According to PET-OMat-S (machine-learned potential), rhombohedral NiCuAl2 in R3m has an arithmetic mean of the Voigt and Reuss shear moduli of 44.73 GPa, a Young's modulus (Voigt–Reuss–Hill average) of 119.2 GPa, a stiffness matrix element C11 of 163.2 GPa, a stiffness matrix element C12 of 96.07 GPa, a stiffness matrix element C13 of 77.17 GPa and a stiffness matrix element C33 of 250.0 GPa.

At the SCAN level, rhombohedral Ta2TiWC3 in R3m shows a calculated band gap of 0.0 eV.

According to r2SCAN, rhombohedral FeAuF6 in R-3 (remark: doubtful: two programs disagree under PBEsol) has an a-axis length of 5.180 Å.

According to PET-MAD-S 1.6 (machine-learned potential), orthorhombic SrZn2GaGe in Imm2 has a compression modulus of 56 GPa.

According to HLE16, monoclinic lithium platinate in C2/m (uniaxial ε_[100] = +2.25%, ε⊥ = 0) has an average high-frequency dielectric constant of 5.280 and a direction-averaged n(0) of 2.298.

According to GW (G0W0@HSE06), tetragonal SrLa2S2F4 in I4/mmm ((001)-plane biaxial strain: -0.5%) has a calculated minimum direct energy gap of 3.590 eV.

At the HSE06 level, tetragonal ordered Sr0.5Ca0.5Ag in P4/mmm shows a calculated band gap of 0.0 eV.

At the PBEsol level, orthorhombic Sn2GePb5 in Cmm2 (+3% equibiaxial strain in (001), other strain components zero) shows a DOS near EF (about ±0.2 eV) of 0.263 states/eV per atom, a ΔE vs. the undeformed cell of 14.59 meV/atom and an avg. in-plane stress (+ = tension) of 1.945 GPa.

At the LDA level, AgIn3As2Te2 in P-4m2 (remark: without LO-TO splitting) shows a top zone-centre optical mode of 212 cm^-1.

According to r2SCAN+rVV10, ZrIr2Cu in P4/mmm has a DOS near EF (about ±0.2 eV) of 0.776 states/eV per atom and an average vF of 3.333 10⁵ m/s.

At the HSE06 level, Sc4S3O5 in Cm (remark: doubtful) shows a hole eff. mass (directional harmonic avg.) of 0.889 m₀.

According to r2SCAN, orthorhombic Mo2PtNi in Pmm2 has a calculated band gap of 0.0 eV.

At the PBEsol level, orthorhombic BaCu2In in Pmma shows a compression modulus of 46 GPa.

According to PET-MAD-S 1.6 (machine-learned potential), triclinic ordered Mg0.5Cd0.5S in P1 has a cell volume per atom of 23 Å3/atom.

At the PET-OMAD-S (machine-learned potential) level, triclinic ordered Mg0.5Cd0.5GeP1.5As0.5 in P1 shows a cell volume per atom of 23 Å3/atom.

According to MACE-MPA-0 (machine-learned potential), orthorhombic ordered In0.6Ga0.4P0.6As0.4 in Imm2 has an E_f of -0.3 eV per atom.

According to PET-OMAD-S (machine-learned potential), Hf2TiRh9 in P-3m1 has a cell volume per atom of 14 Å3/atom.

According to r2SCAN, rhombohedral NbMoCN in R3m (remark: without LO-TO splitting) has a top zone-centre optical mode of 696 cm^-1.

At the r2SCAN+D3(BJ)-ATM level, triclinic TeSe3O in P1 (+2% equibiaxial strain in (010), other strain components zero) shows a ΔE vs. the undeformed cell of 1.561 meV/atom and an avg. in-plane stress (+ = tension) of 0.439 GPa.

At the MACE-MPA-0 (machine-learned potential) level, orthorhombic InGa2BAs4 in Pmm2 shows an arithmetic mean of the Voigt and Reuss shear moduli of 29.90 GPa, a Young's modulus (Voigt–Reuss–Hill average) of 78.13 GPa, a polycrystalline Poisson's ratio ν (Hill average) of 0.306, an empirical Vickers hardness estimate of 4.515 GPa, a longitudinal acoustic velocity (polycrystalline average) of 4.536 km s⁻¹ and a polycrystalline transverse sound velocity of 2.396 km s⁻¹.

According to SOGGA11, W2SnP in P4mm has a cell volume per atom of 17 Å3/atom.

At the PBEsol level, Fe7Al2 in P-3m1 (+2.4% biaxial strain in the (0001) plane) shows a cell volume per atom of 12 Å3/atom.

At the PBEsol level, CrAl2ScN in P4/mmm (remark: doubtful) shows a maximum spin magnetic moment on a single atom of 0.677 μ_B.

At the vdW-DF-cx level, rhombohedral PdCu in R-3m shows a cell volume per atom of 13 Å3/atom. When PdCu (Pm-3m) is measured, the volume is 13.34 Å³/atom (diffraction).

At the r2SCAN level, rhombohedral VNbMoP3 in R3 ((0001)-plane biaxial strain: +0.8%) shows a DOS near EF (about ±0.2 eV) of 0.484 states/eV per atom, a ΔE vs. the undeformed cell of 1.484 meV/atom and an avg. in-plane stress (+ = tension) of 2.188 GPa.

According to HSE06, tetragonal PtMn in P4/mmm has a DOS near EF (about ±0.4 eV) of 0.245 states/eV per atom and a maximum spin magnetic moment on a single atom of 4.410 μ_B. Measurements on PtMn (P4/mmm) find an ordered moment of 4.3 μB (tetragonal, for Mn, 290 K).

According to HSE06, rhombohedral NaNbS3 in R-3 has a compression modulus of 37 GPa.

At the HSE06+BSE level, monoclinic CsKWO2F4 in Cm (+3% equibiaxial strain in (001), other strain components zero) shows an electron–hole binding energy of the lowest direct excitonic state of 3.396 eV.

According to vdW-DF, hexagonal HgP2 in P6_3/mmc has a calculated band gap of 0.5 eV.

At the Stillinger-Weber (force field) level, monoclinic ordered Cd0.25Hg0.25Zn0.5Se in Cm (uniaxial [100] strain of -2%) shows a ΔE vs. the undeformed cell of 2.401 meV/atom and a stress along the uniaxial loading direction (positive for tension) of -1.504 GPa.

At the rVV10 level, trigonal ordered TaSnS3.5Se0.5 in P3m1 (uniaxial [11-20] strain of +1.5%) shows a cell volume per atom of 22 Å3/atom.

According to LDA, tetragonal Ta2NbRu in P4/mmm ((100)-plane biaxial strain: -1.5%) has a cell volume per atom of 16 Å3/atom.